Simulation summary

compound; symmetry; case; theory; remark; result; measured
TiZr2SiO8; Cmmm, no. 65; -; rigid-ion Morse (force field); -; volume per atom 11.0 Å³/atom; -
CuCo2; I4/mmm, no. 139; -; LDA; -; "density of states within about 0.2 eV of the Fermi energy 1.004 states/eV per atom; Fermi velocity averaged over the Fermi surface 3.270 10⁵ m/s; spin polarisation near the Fermi level -68.35 %; highest spin moment of any atom 1.600 μ_B"; -
HfZnNa2O4; C2/m, no. 12; +1.2% shear, axes [010] and [100]; SevenNet-l3i5+D3(BJ) (machine-learned potential); -; "total energy per atom referenced to zero strain 0.248 meV per atom; tangential stress 0.575 GPa"; -
GeSi5N8; Pm; +1% biaxial strain in the (010) plane; PBEsol; -; "longest Si bond length in the first coordination shell 1.770 Å; ε⊥ (normal to the (010) plane) -0.407 %"; -
AlSb; Pmmn, no. 59; (100) in-plane biaxial strain of +1.6%; WC; -; calculated Eg 0.00 eV; unstrained AlSb (sphalerite, F-43m): band gap = 1.6 eV (298 K)
ZrSiO4; P4/mmm, no. 123; -; PBEsol; -; volume per atom 9.5 Å³/atom; ZrSiO4 (I41/amd): volume = 10.88 Å³/atom (diffraction)
AlGa3N4; C2/m, no. 12; -; PBEsol; doubtful; reciprocal of the direction-averaged inverse hole effective mass 0.783 m₀; -
V3ZrO8; C2/m, no. 12; -3% axial strain in the [010] direction; PBE; -; calculated Eg 0.00 eV; -
SnCdSiGeO7; P1, no. 1; -1.2% axial strain in the [010] direction; r2SCAN; doubtful; reciprocal of the direction-averaged inverse hole effective mass 2.170 m₀; -
Mo2WN3; P-3m1, no. 164; -; r²SCAN+rVV10; -; density of states within about 0.4 eV of the Fermi energy 0.454 states/eV per atom; -
Zn3Cd2S3Se2; R3m, no. 160; -; LDA; -; reciprocal of the direction-averaged inverse hole effective mass 0.300 m₀; -
MoWO6; P4mm; +3% uniaxial strain along [100]; PBEsol; -; "total energy per atom referenced to zero strain 8.096 meV per atom; uniaxial stress σ (positive in tension) 6.392 GPa"; -
InGaAl2P4; Pm; -0.75% uniaxial strain along [010]; GFN1-xTB (tight binding); -; volume per atom 22.6 Å³/atom; -
W4Se3Te5; P3m1, no. 156; -; rev-vdW-DF2; -; calculated direct gap Eg,dir 0.885 eV; -
L12 AlFe3; Pm-3m, no. 221; -; SevenNet-l3i5 (machine-learned potential); -; volume per atom 12.1 Å³/atom; -
SnO2; Imma; -; revPBE+D3(BJ); -; volume per atom 21.5 Å³/atom; SnO2 (P42/mnm): volume = 11.91 Å³/atom (diffraction)
Hf3N2; R3m, no. 160; (10-10) in-plane biaxial strain of +1.6%; PBE; -; "density of states within about 0.2 eV of the Fermi energy 0.548 states/eV per atom; total energy per atom referenced to zero strain 8.125 meV per atom; mean biaxial stress (tension positive) 6.021 GPa"; -
Al6TaTi; C2/m, no. 12; (001) in-plane biaxial strain of +2%; WC; -; density of states within about 0.2 eV of the Fermi energy 0.298 states/eV per atom; -
Pt3TiSe8; C2/m, no. 12; (100) in-plane biaxial strain of -1.2%; rev-vdW-DF2; -; volume per atom 21.2 Å³/atom; -
Ga5As2Sb3; R3m, no. 160; +1.5% axial strain in the [0001] direction; r²SCAN+D3(BJ); -; "total energy per atom referenced to zero strain 2.091 meV per atom; uniaxial stress σ (positive in tension) 1.704 GPa"; -
Pt6CoMn; P4mm, no. 99; +1.5% strain along the [100] axis, no transverse cell relaxation; PBEsol; -; net spin moment 0.00 Bohr magnetons per atom; -
ZrS2; -; atomically thin sheet; HSE06@PBE; -; calculated direct gap Eg,dir 2.312 eV; -
K4BiSbO5; Amm2; -; rev-vdW-DF2; -; calculated Eg 0.00 eV; -
GaNaSi2O6 clinopyroxene; -; +2.25% axial strain in the [010] direction; PBE; -; volume per atom 11.1 Å³/atom; unstrained GaNaSi2O6 (C2/c): volume = 10.43 Å³/atom (295 K, diffraction)
SnGeSi2O8; P1, no. 1; (001) in-plane biaxial strain of -2.4%; HSE06@PBE; -; calculated direct gap Eg,dir 4.994 eV; -
HgZnS2; P63mc; +1.5% uniaxial strain along [1-100]; r2SCAN; -; "reciprocal of the direction-averaged inverse hole effective mass 0.281 m₀; total energy per atom referenced to zero strain 0.947 meV per atom; uniaxial stress σ (positive in tension) 0.917 GPa"; -
NbZrN2; P4/mmm, no. 123; (001) in-plane biaxial strain of +3.6%; PBE; -; "a-axis lattice constant 3.302 Å; c-axis lattice parameter 4.443 Å; ρ 7.272 g/cm^3; average nearest-neighbor distance 2.222 Å; minimum first-shell coordination distance d_min of N 2.222 Å; longest N bond length in the first coordination shell 2.335 Å"; -
Zr2BaCaO6; P4/mmm, no. 123; -; SevenNet-l3i5 (machine-learned potential); -; formation energy -3.15 eV/atom; -
SiGe; Pmna, no. 53; -; GFN1-xTB (tight binding); -; bulk modulus K 79 GPa; -
ZrTaN2; P3m1, no. 156; lattice parameters set to TaNbN2 values; PBE; -; "average nearest-neighbor distance 2.010 Å; average Zr-site bond length (4 nearest neighbors) 2.110 Å"; -
Ni2YB2C; I4/mmm, no. 139; P = 10 GPa; PBE; -; density of states within about 0.2 eV of the Fermi energy 0.471 states/eV per atom; -
GaAlNSb; Pc, no. 7; +1% axial strain in the [001] direction; PBE; -; "density of states within about 0.4 eV of the Fermi energy 0.108 states/eV per atom; total energy per atom referenced to zero strain 0.769 meV per atom; uniaxial stress σ (positive in tension) 1.424 GPa"; -